| Crystal | Space group | Case | Theory | Remark | Result | measured |
|---|---|---|---|---|---|---|
| (112̄0) IrLiMnO₆ surface | No. 149 | 7.5 Å thick film | r²SCAN+rVV10 | doubtful | magnetization M 0.19 μB/atom | - |
| PtTe₂ | No. 186 | - | rVV10 | - | atomic volume 27.6 Å³ per atom | PtTe2 (P-3m1): volume = 24.43 Å³/atom (diffraction) |
| Mo₂S₅SeTi | - | iodine dopant on a sulfur site (I(S)) (site 1 of 5) in a sheet, substituted fraction x = 1/15 | hybrid DFT (HSE06) | doubtful | WF 5.62 eV | - |
| As₂CdSr₂ | No. 36 | neutral arsenic vacancy (V(As)) (8-fold site), 30 atoms/cell | DFT-PBEsol | - | total spin moment per cell 0.980 μB; maximum site-projected spin moment 0.085 μB | - |
| PdPt₂Sc₃Sn₃ | No. 189 | - | WC | - | atomic volume 19.0 Å³ per atom | - |
| Y4FeGe8 | Pmm2 | Si substituting for Ge (site 1 of 8), 1 in 16 | r²SCAN+rVV10 | doubtful: the cells may differ in a second way, such as a distortion that only some of them made, so their differences needn't come from the stated change | total spin moment per cell 3.514 μB; maximum site-projected spin moment 1.857 μB | - |
| Mg2Cd5Se2Te5 | Cm | neutral Se vacancy (next to 1 Cd and 3 Mg), 42-atom cell, from the pure elements | LAK | doubtful: it includes the strain energy of another functional's geometry | defect formation energy 3.66 eV | - |
| (101̄0) Ba₂IrNiZn₆ surface | No. 166 | 7.6 Å thick film | DFT (r2SCAN) | - | electronic density of states near the Fermi level (within about 0.2 eV) 0.429 states/eV per atom | - |
| CsPSSe2 | Immm | - | DFT (LDA) | doubtful: it includes the strain energy of another functional's geometry | heat of formation -0.57 eV per atom | - |
| Mo₃Ta₁₃ | No. 38 | neutral helium interstitial defect (Heᵢ), 32-atom supercell, Ta-rich conditions | PET-OMAD-S (machine-learned potential) | - | defect formation energy 3.71 eV | - |
| La2Cu4Zn3Ga | P-4m2 | neutral Zn vacancy (4-fold site), 30-atom cell | hybrid DFT (HSE06) | - | electronic density of states near the Fermi level (within about 0.4 eV) 0.543 states/eV per atom | - |
| Au₂BaGaSi | No. 129 | neutral silicon vacancy (V(Si)), 30 atoms/cell | DFT (r2SCAN) | - | electronic density of states near the Fermi level (within about 0.4 eV) 0.417 states/eV per atom | - |
| TiNi5 | Cmmm | (010) surface, 21.1 Å film | DFT (r2SCAN) | - | surface energy per unit area 2.33 J/m^2 | - |
| MgS₈V₄ | No. 216 | phosphorus dopant on a sulfur site (P(S)) (4-fold site), substituted fraction x = 1/32 | DFT-PBEsol | doubtful: it includes the strain energy of another functional's geometry | energy of substitution 2.14 eV | - |
| TaW2Mo | P4/mmm | - | vdW-DF2 | - | electronic density of states near the Fermi level (within about 0.4 eV) 0.450 states/eV per atom | - |
| As₂Sc₆Se₃Si | No. 12 | neutral arsenic vacancy (V(As)), 36 atoms/cell | DFT (LDA) | - | electronic density of states near the Fermi level (within about 0.4 eV) 0.400 states/eV per atom | - |
| O₂Si | No. 182 | selenium dopant on a silicon site (Se(Si)), substituted fraction x = 1/12 | HSEsol | - | calculated max. energy gap near EF 4.818 eV; calculated HOMO-LUMO energy gap ΔEHL 4.818 eV | undoped O2Si (phase not stated): band gap = 8.8 eV |
| (110) CHfN₂Zr₂ surface | No. 139 | 4.6 Å thick film | hybrid DFT (HSE06) | - | electronic density of states near the Fermi level (within about 0.2 eV) 0.367 states/eV per atom | - |
| CrN₃TiZr | No. 107 | - | DFT-PBEsol | - | atomic volume 10.1 Å³ per atom | - |
| Ba₂InSbSe₅ | No. 4 | chlorine dopant on a selenium site (Cl(Se)) (next to 1 In and 2 Sb), substituted fraction x = 1/20 | DFT-PBEsol | - | calculated max. energy gap near EF 0.658 eV; calculated HOMO-LUMO energy gap ΔEHL 0.000 eV | undoped Ba2InSbSe5 (Cmc21): band gap = 1.92 eV (powder) |
| AgCNO | No. 11 | - | HSE06+D3 | - | GH 4.55 GPa; VRH Young's modulus 12.20 GPa; νH 0.342 | - |
| KNaCd2Sb2 | P-3m1 | (11-20) surface, 4.8 Å film | PBEsol+D3 | - | electron affinity χ 2.95 eV | - |
| CaLa2YIn8 | R3m | - | BLYP | - | electronic density of states near the Fermi level (within about 0.4 eV) 0.631 states/eV per atom | - |
| Al₄CuRu | No. 123 | neutral aluminum antisite on the copper site (Al(Cu)), +0.75% biaxial (001) strain, 24-atom supercell, elemental reference states | PET-MAD-S 1.6 (machine-learned potential) | - | defect formation energy 0.83 eV | - |
| (112̄0) LaSSeY surface | No. 160 | 8.0 Å thick film | DFT-PBEsol | - | WF 2.64 eV | - |
| (101̄0) AgCl₆K₂V surface | No. 164 | 5.9 Å thick film | PBEsol+SOC | doubtful: it includes the strain energy of another functional's geometry | surface energy per unit area 0.09 J/m^2 | - |
| V2W | - | (10-10) film, about 11 Å thick ({211} on the underlying cubic axes), with Cr for the outermost V | DFT-PBEsol | - | electronic density of states near the Fermi level (within about 0.2 eV) 0.994 states/eV per atom | - |
| In4Sn5 | I4/mmm | Pb substituting for Sn (next to 8 In and 4 Sn), 1 in 15 | vdW-DF2 | doubtful: it includes the strain energy of another functional's geometry | energy of substitution -0.22 eV | - |
| Cd₂Se₃TeZn₂ | No. 5 | bismuth dopant on a tellurium site (Bi(Te)), substituted fraction x = 1/4 | hybrid DFT (HSE06) | doubtful | calculated max. energy gap near EF 0.614 eV; total spin moment per cell 1 μB | - |
| AgAuIn | No. 129 | - | MACE-MPA-0 (machine-learned potential) | - | lowest optical phonon frequency at Γ (imaginary shown as negative) 38.06 1/cm | - |
| LaCuGa | P31m | neutral Ga vacancy, 27-atom cell, from the pure elements | DFT (r2SCAN) | - | defect formation energy 1.98 eV | - |
| CsLaTe₂ | No. 160 | - | SevenNet-0 (machine-learned potential) | - | GH 7.18 GPa; VRH Young's modulus 19.10 GPa; single-crystal elastic constant C11 33.04 GPa; single-crystal elastic constant C12 16.79 GPa; single-crystal elastic constant C13 11.57 GPa; single-crystal elastic constant C33 25.66 GPa | - |